Simulation summary

vdW-DF-C09 run on BaSrLaBiO6 (Cm, no. 8) finished: mean electron effective mass = 0.47 m_e
DFT (LDA) run on AuAgO2 (R-3m, no. 166) finished: density of states within about 0.2 eV of the Fermi level = 0.464 states/eV per atom, mean Fermi velocity = 3.128 10⁵ m/s
r2SCAN+D3(BJ) run on ScTaS4 (P2/m, no. 10), +2.4% biaxial (100) strain at constant perpendicular cell length finished: energy relative to the unstrained cell = 12.56 meV/atom, mean in-plane stress, positive in tension = 3.796 GPa
DFT (r2SCAN) run on NiPtCu3 (Imm2, no. 44) finished: formation energy = -0.05 eV/atom
DFT (r2SCAN) run on Zr3AlTe (Cmcm, no. 63) finished: density of states within about 0.2 eV of the Fermi level = 0.746 states/eV per atom, shear modulus (Hill average) = 31.05 GPa, Young's modulus (Hill average) = 82.56 GPa, Poisson's ratio (Hill average) = 0.329, longitudinal speed of sound in a polycrystal = 4.585 km/s, transverse speed of sound in a polycrystal = 2.313 km/s
PBEsol+DMFT run on Ni3S (C2/m) finished: largest lasting moment of a d shell in the paramagnet = 0.183 μB, largest instantaneous moment of a d shell = 1.025 μB, mass enhancement of the quasiparticles = 1.715
r2SCAN+rVV10 run on CaRh2Sn7 (I4/mmm) finished: volume = 23.0 Å³/atom
DFT (LDA) run on Ir2Ga2Ge (P-3m1) finished: calculated band gap = 0.00 eV
rVV10 run on C5H12Cl2N4OZn (P-1, no. 2) finished: lowest optical phonon at the zone centre (negative if imaginary) = 38.08 cm⁻¹
DFT (r2SCAN) run on HfSi5N8 (I-4, no. 82), +3% biaxial (001) strain at constant perpendicular cell length finished: energy relative to the unstrained cell = 30.98 meV/atom, mean in-plane stress, positive in tension = 15.30 GPa
rVV10 run on W2SnSe4Te2 (P3m1, no. 156) finished: volume = 25.1 Å³/atom
hybrid DFT (HSE06) run on Pd3Au2Ga2 (C2/m, no. 12), -3% uniaxial strain parallel to [001] (remark: doubtful: the cells may differ in a second way, such as a distortion that only some of them made, so their differences needn't come from the stated change) finished: volume = 16.0 Å³/atom
rVV10 run on C8H8OSe2 (P-1, no. 2) finished: volume = 10.8 Å³/atom
DFT (r2SCAN) run on HfZrV6Ge4 (Amm2, no. 38), biaxial ε∥ = +1.2%, (001) plane (remark: doubtful: the average over energy may be far from the value at the Fermi level itself, and can even change the other way) finished: density of states within about 0.4 eV of the Fermi level = 0.505 states/eV per atom
SCAN+rVV10 run on AlN (F-43m), at 6 GPa finished: volume = 10.1 Å³/atom; vs experiment: AlN (P63mc) at ambient pressure: volume 10.43 Å³/atom (diffraction)
HISS run on TaCoIr (P63/mmc, no. 194) finished: density of states within about 0.2 eV of the Fermi level = 0.422 states/eV per atom
vdW-DF3-opt2 run on In2NP (P3m1), P3m1 order with 50% unlike pairs (remark: doubtful: it includes the strain energy of another functional's geometry) finished: energy relative to the P3m1 order with 25% unlike pairs = 16.09 meV/atom
rev-vdW-DF2 run on HgPbS (P3m1, no. 156) finished: onset of strong absorption (10 per μm) = 1.287 eV, reflectance at 589 nm = 47.26 %, refractive index at 589 nm = 4.557, extinction coefficient at 589 nm = 1.919, refractive index at 193 nm = 0.656, extinction coefficient at 193 nm = 1.442
HSE06+D3 run on cyclohexasulfur (S), biaxial ε∥ = +1.5%, (0001) plane finished: lattice constant a = 11.09 Å, lattice constant c = 4.493 Å, density = 2.004 g/cm³, mean distance to the nearest neighbour = 2.045 Å, shortest distance from S to its first shell of neighbours = 2.045 Å, longest distance from S to its first shell of neighbours = 2.045 Å; vs experiment: unstrained S (epsilon rhombohedral (S6 rings), R-3): density 2.14 g/cm³; unstrained S (rhombohedral S6, R-3): a = 10.818, c = 4.28 Å (hexagonal axes)
r2SCAN+SOC run on VMo3B4 (P-1) (remark: doubtful: it includes the strain energy of another functional's geometry) finished: formation energy = -0.60 eV/atom
MACE-MPA-0 (machine-learned potential) run on Ni4Cu5Sn3 (P3m1, no. 156) (remark: without LO-TO splitting) finished: highest zone-center phonon frequency = 209 cm-1
PBE+U run on Ba2MnTaO6 (I4/mmm, no. 139) finished: largest spin moment on one atom = 3.840 μB
DFT-PBEsol run on MnV (Pm-3m) finished: elastic constant C44 = 94.62 GPa, Poisson's ratio (Hill average) = 0.292, longitudinal speed of sound in a polycrystal = 7.528 km/s, transverse speed of sound in a polycrystal = 4.083 km/s, elastic Debye temperature = 602.3 K
DFT-PBEsol run on BaCaHgP2 (P1, no. 1), P1 chemical order, 57% hetero-pairs finished: volume = 26.1 Å³/atom
DFT (r2SCAN) run on Sc2FeAl4Ga2 (I4/mmm, no. 139) finished: elastic constant C33 = 189.4 GPa, elastic constant C44 = 41.65 GPa, Poisson's ratio (Hill average) = 0.255, longitudinal speed of sound in a polycrystal = 6.323 km/s, transverse speed of sound in a polycrystal = 3.625 km/s, elastic Debye temperature = 464.8 K
PET-MAD-S 1.6 (machine-learned potential) run on Cs3RbF4 (Im-3m) finished: lowest optical phonon at the zone centre (negative if imaginary) = -37.15 cm⁻¹
TM run on V2MoO6 (P-31m, no. 162), biaxial ε∥ = +3.6%, (0001) plane finished: density of states within about 0.2 eV of the Fermi level = 0.345 states/eV per atom, spin polarisation near the Fermi level = 99.09 %, largest spin moment on one atom = 1.437 μB
DFT (r2SCAN) run on Ba2AuSe2Br (R-3m, no. 166) finished: volume = 39.2 Å³/atom
DFT-PBEsol run on HoSe (I4/mmm, no. 139), +2% uniaxial strain parallel to [100] (remark: doubtful) finished: lattice constant c = 5.746 Å, density = 8.441 g/cm³, mean distance to the nearest neighbour = 2.873 Å, longest distance from Ho to its first shell of neighbours = 2.890 Å, mean transverse strain = -0.529 %
MS1 run on Sc5GaN6 (C2/m), +3% biaxial strain in the (001) plane, other dimensions held (remark: doubtful) finished: mean electron effective mass = 0.35 m_e
DFT (r2SCAN) run on Ga5P3As2 (C2), -3% biaxial strain in the (010) plane finished: lattice constant a = 12.00 Å, lattice constant b = 5.672 Å, lattice constant c = 8.488 Å, density = 4.804 g/cm³, mean distance to the nearest neighbour = 2.352 Å, shortest distance from P to its first shell of neighbours = 2.335 Å
PET-MAD-S 1.6 (machine-learned potential) run on Mg2Hg5STe6 (Cm, no. 8) finished: formation energy = -0.47 eV/atom